AlN (P-6m2), started as P-6m2 by DFT-PBE => computed band gap 1.85 eV; vs experiment: AlN (P63mc): band gap = 6.28 eV
rock-salt hafnium carbide, +1% biaxial strain in the (001) plane, other dimensions held by DFT (r2SCAN) => density of states N(E) averaged over approximately E_F ± 0.2 eV 0.130 states/eV per atom
CdHgSSe (R3m, no. 160) by DFT-PBEsol (remark: without LO-TO splitting) => top zone-centre optical mode 257 1/cm
As₂PbSi (R3m, no. 160), +1.5% biaxial strain in the (0001) plane, other dimensions held by PBE+D3(BJ) => mean nearest-neighbour distance 2.463 Å, min. As–1NN distance 2.314 Å, maximum distance from As to its first-shell neighbors 2.488 Å
beta-lead(II) oxide (Pbcm, no. 57), started as Pca21 by optB88-vdW => volume per atom 20.1 Å³/atom; vs experiment: volume = 19.22 Å³/atom (diffraction)
MnFe2Pt3 (P2/m) by DFT (LDA) => net spin moment 1.71 μB per atom
Re₇Ta₃ (P3m1, no. 156), at 2 GPa by DFT-PBEsol => density of states N(E) averaged over approximately E_F ± 0.2 eV 0.919 states/eV per atom
germanium monosulfide (GeS), isolated sheet by HSE06@PBE => electron affinity 2.96 eV
Ba₂O₆SnZr (P4/mmm, no. 123) by DFT-PBE (remark: doubtful) => hole effective mass (harmonic mean over directions) 1.189 m0
Ga4Al3PAs6 (R3m) by GFN1-xTB (tight binding) => volume per atom 22.8 Å³/atom
AsIn₄PSb₂ (Cm, no. 8) by DFT-PBEsol => crystal density 5.506 g/cm³, mean nearest-neighbour distance 2.646 Å, unit-cell parameter a 14.64 Å, length of lattice vector b 4.420 Å, unit-cell edge length c 7.659 Å, lattice angle β of the conventional cell 100.1 deg
Mg2AgZn (Fm-3m) by rev-vdW-DF2 => bulk modulus K 57 GPa